Simulation summary

r2SCAN gives LaPtAs (I41md, No. 109) an elastic constant C33 of 206.9 GPa, an elastic constant C44 of 34.31 GPa, a ν (Hill average) of 0.338, a longitudinal sound velocity v_l (polycrystalline) of 4.123 km/s, a S-wave velocity of the polycrystalline material of 2.038 km/s and a Θ_D (elastic) of 240.4 K. r2SCAN gives Pb4CdS3Se2 (R3m, No. 160) ((11-20)-plane biaxial strain: +0.75%) a strain-induced change in total energy of 0.674 meV atom⁻¹ and a mean in-plane stress σ_∥ (positive = tensile) of 0.598 GPa. PBEsol gives Rb2AgCuTe2 (P-6m2) (on the lattice of K2AgCuTe2) an electron effective mass of 0.08 m0. N12 predicts that BiAs7S12 (Pm, No. 6) has a computed min. direct gap of 1.084 eV. evGW@r2SCAN gives Au2HgSiSSe3 (Cm, No. 8) a computed E_gap of 1.17 eV. rVV10 gives C6H12N2PdS4 (P-1, No. 2) ((100)-plane biaxial strain: -2%) (remark: doubtful) an electron effective mass of 6.96 m0. HSE06 gives Nb2TiSiC4 (P3m1) an average volume per atom of 12.8 Å3/atom. PBEsol+D3(BJ) predicts that KLiTlAs (R3m, No. 160) (remark: without LO-TO splitting) has an ω_max(Γ) of 436 cm⁻¹. r2SCAN+D3(BJ) predicts that 1T-niobium ditelluride (P-3m1, No. 164) (-0.8% uniaxial deformation along [11-20]) has an average volume per atom of 26.8 Å3/atom. As measured, unstrained NbTe2 (C2/m) has a volume of 26.20 Å³/atom (diffraction). SCAN+rVV10 predicts that YAlCu2O2Se2 (P4mm, No. 99) (cell parameters taken from YScCu2O2Se2) has a N(E) within ~0.2 eV of E_F of 0.050 states/eV per atom. HISS gives Mn4FePtNi4 (P4mm) (+1.6% biaxial strain in the (001) plane, other dimensions held) a N(E) within ~0.2 eV of E_F of 0.204 states/eV per atom, a degree of spin polarisation around E_F of 17.01 %, a largest on-site spin moment of 4.217 μB, a strain-induced change in total energy of 5.317 meV atom⁻¹ and a mean in-plane stress σ_∥ (positive = tensile) of 3.680 GPa. TASK predicts that Nb2TiMo (P4/mmm, No. 123) (cell parameters taken from Nb2WMo) has a computed E_gap of 0.00 eV.